When unstrained CdS (sphalerite, F-43m) is measured, the band gap is 2.42 eV (298 K). Within PBE+SOC, zinc-blende CdS in No. 216 (uniaxial strain ε = +2.4% along [111]) is found to have a theoretical smallest direct gap of 1.037 eV.
Within DFT (r2SCAN), B2 ScAg in No. 221 (under 5 GPa) is found to have a density of electronic states g(E) within roughly 0.2 eV on either side of the Fermi level of 0.684 states/eV per atom, an avg. Fermi velocity v$_F$ of 5.360 10⁵ m/s, a direction-averaged Drude plasma frequency of 5.512 eV and a ρ$_{0λ}$ averaged over transport directions of 9.631 10⁻¹⁶ Ω m².
In experiments on unstrained Ti2N (P42/mnm), the volume is 12.37 Å³/atom (diffraction). Within DFT (r2SCAN), anti-rutile Ti$_2$N (+3.6% equibiaxial strain in (001)) is found to have a volume per atom of 13 Å³ per atom.
Experiment gives KLiSe (P4/nmm) a volume of 24.62 Å³/atom (diffraction). Within PET-OMAD-S (machine-learned potential), KLiSe in P4/nmm is found to have a volume per atom of 24 Å³ per atom.
CuPt-ordered InGaAs$_2$ in No. 160 was studied in DFT (PBEsol), where its theoretical density equals 5.450 g/cm³, its average distance from each atom to its closest neighbor equals 2.500 Å, its unit-cell parameter a equals 4.156 Å, its length of lattice vector c equals 20.43 Å and its average nearest-neighbor distance at the 4-coordinate As site equals 2.550 Å.
Experimentally, BeSe (F-43m) has a highest zone-centre phonon of 501 cm⁻¹ (film, Raman scattering). zinc-blende BeSe in No. 216 (under 4 GPa) was studied in DFT-LDA (remark: without LO-TO splitting), where its top zone-centre optical mode equals 552 1/cm.
Within DFT-LDA, tetragonal YLuV$_2$O$_8$ in No. 119 (remark: doubtful) is found to have a hole eff. mass (directional harmonic avg.) of 5.313 m0.
hexagonal Nb$_3$ZrN$_4$ in No. 187 was studied in DFT (PBEsol), where its elastic stiffness coefficient c$_{33}$ equals 650.6 GPa, its elastic stiffness coefficient c$_{44}$ equals 179.6 GPa, its Hill-averaged Poisson ratio equals 0.244, its longitudinal acoustic velocity (polycrystalline average) equals 8.413 km/s, its v$_t$ (polycrystal) equals 4.897 km/s and its Debye temperature Θ$_D$ from the average sound velocity equals 733.4 K.
NaInO2 in R-3m (+1% uniaxial strain along [0001]) was studied in DFT-LDA, where its electron effective mass m* equals 0.27 m0.
cubic Cr$_3$Ga in No. 223 was studied in DFT (PBEsol) (remark: without LO-TO splitting), where its top zone-centre optical mode equals 325 1/cm.
half-Heusler YPtBi was studied in PET-OMAD-S (machine-learned potential), where its bulk modulus B equals 91 GPa.
AuCu3-type YIn$_3$ in No. 221 was studied in PET-OMAD-S (machine-learned potential), where its longitudinal acoustic velocity (polycrystalline average) equals 3.624 km/s, its v$_t$ (polycrystal) equals 1.980 km/s and its Debye temperature Θ$_D$ from the average sound velocity equals 228.7 K.